Calculated properties

Task: estimate the r2SCAN meta-GGA result for SrCoO3 in I4/mmm.
Answer: largest atomic moment 2.20 μB, magnetisation 0.63 T and size of the spin polarisation at Fermi level 3 %
As measured, SrCoO3 (cubic perovskite, Pm-3m) has an ordered moment of 2.5 μB (single crystal, for Co, high-pressure synthesis) and a saturation moment per atom of 0.5 μB.

Q: What does r2SCAN meta-GGA give for WReFe in P3m1?
A: The largest atomic moment is 2.91 μB, the magnetisation is 0.79 T, the size of the spin polarisation at Fermi level is 21 % and the lead of parallel spins over the best other order is 110 meV per magnetic atom.

Task: estimate the r2SCAN meta-GGA result for Tl2FeIF4 in P21/c.
Answer: largest atomic moment 3.94 μB, magnetisation 0.00 T and lead of parallel spins over the best other order -119 meV per magnetic atom

Task: estimate the r2SCAN meta-GGA result for LiFe2Al3 in Pmmm.
Answer: largest atomic moment 1.99 μB, magnetisation 0.00 T, size of the spin polarisation at Fermi level 0.0 % and lead of parallel spins over the best other order -44.9 meV per magnetic atom

Q: What does r2SCAN meta-GGA give for Tl2FeBrF4 in P4/mmm?
A: The largest atomic moment is 3.95 μB, the magnetisation is 0.00 T and the lead of parallel spins over the best other order is -151 meV per magnetic atom.

Task: estimate the r2SCAN meta-GGA result for Ba3SnN in P4/mmm (remark: the magnetic order is undecided).
Answer: largest atomic moment 0.33 μB, magnetisation 0.06 T, size of the spin polarisation at Fermi level 62 % and lead of parallel spins over the best other order 0.2 meV per magnetic atom

Q: What does r2SCAN meta-GGA give for YbBeSi in P6_3/mmc?
A: The largest atomic moment is 0.28 μB, the magnetisation is 0.00 T, the size of the spin polarisation at Fermi level is 84 % and the lead of parallel spins over the best other order is 7 meV per magnetic atom.

Task: estimate the r2SCAN meta-GGA result for Zr3B4 in Immm (remark: the magnetic order is undecided).
Answer: largest atomic moment 0.05 μB, magnetisation 0.03 T, size of the spin polarisation at Fermi level 30 % and lead of parallel spins over the best other order 1 meV per magnetic atom